tetragonal FeS: theory against experiment

Debye temperature. Calculations give 294 K with r2SCAN+rVV10. In the lab it is 257 K (tetragonal anti-PbO type, single crystal, calorimetric, relaxation calorimetry) and 253.7 K (single crystal, calorimetric, T^3 term of heat capacity).

Lattice constant c. Calculations give 5.021 Å with rVV10. Measurements give 5.03 Å (powder X-ray diffraction) and 5.04 Å (mackinawite).

Density. Calculations give 3.85 g/cm³ with BEEF-vdW, 4.454 g/cm³ with rVV10, 3.74 g/cm³ with DFT-r2SCAN and 3.97 g/cm³ with r2SCAN+rVV10. Experiment gives 4.3 g/cm³ (mackinawite, natural mineral, minor Ni, calculated from X-ray cell).